DFT results

According to DFT-PBE, GeSiO<sub>4</sub> in P3 (ordered P3 structure with 62% unlike-atom pairs) has a mean atomic volume of 17.1 Å^3/atom.
According to revPBE, tetragonal indium(II) telluride (pressure: 2 GPa) has a mean atomic volume of 32.6 Å^3/atom. When InTe (Fm-3m) at ambient pressure is measured, the volume is 29.22 Å³/atom (diffraction).